We ran a hybrid's calculation of manganese's light (HSE06 ΔSCF on r2SCAN+U's structure, scaled to measurement) on brownmillerite-type Al2Ca2O5 and found that its Mn²⁺ emission energy is 1.945 eV.

When ZnSO4 (Pnma) is calculated with a hybrid's calculation of manganese's light (HSE06 ΔSCF on r2SCAN+U's structure, scaled to measurement), the Mn²⁺ emission energy is 1.795 eV.

We ran a hybrid's calculation of manganese's light (HSE06 ΔSCF on r2SCAN+U's structure, scaled to measurement) on trigonal calcium zinc fluoride (CaZn2F6) (P-31m) and found that its Mn²⁺ emission energy is 2.065 eV.

We ran a hybrid's calculation of manganese's light (HSE06 ΔSCF on r2SCAN+U's structure, scaled to measurement) on Mg4HgS5 (R3m) and found that its Mn²⁺ emission energy is 2.16 eV.

When orthorhombic calcium tin oxide (Ca2SnO4) (Pbca) is calculated with a hybrid's calculation of manganese's light (HSE06 ΔSCF on r2SCAN+U's structure, scaled to measurement), the Mn²⁺ emission energy is 2.133 eV.

We ran a hybrid's calculation of manganese's light (HSE06 ΔSCF on r2SCAN+U's structure, scaled to measurement) on kilchoanite (Ca3Si2O7) and found that its Mn²⁺ emission energy is 2.171 eV.

We ran a hybrid's calculation of manganese's light (HSE06 ΔSCF on r2SCAN+U's structure, scaled to measurement) on RbCdCl3 (Pnma) and found that its Mn²⁺ emission energy is 1.962 eV.

When orthorhombic sodium zinc aluminum fluoride (Na2ZnAlF7) (Imma) is calculated with a hybrid's calculation of manganese's light (HSE06 ΔSCF on r2SCAN+U's structure, scaled to measurement), the Mn²⁺ emission energy is 2.1 eV.

When MgScAlO4 (R3m) is calculated with a hybrid's calculation of manganese's light (HSE06 ΔSCF on r2SCAN+U's structure, scaled to measurement), the Mn²⁺ emission energy is 1.832 eV.

We ran a hybrid's calculation of manganese's light (HSE06 ΔSCF on r2SCAN+U's structure, scaled to measurement) on rhombohedral Mg4TeSe3 (R3m) and found that its Mn²⁺ emission energy is 2.222 eV.

When cubic perovskite CsCaCl3 (Pm-3m) is calculated with a hybrid's calculation of manganese's light (HSE06 ΔSCF on r2SCAN+U's structure, scaled to measurement), the Mn²⁺ emission energy is 2.224 eV.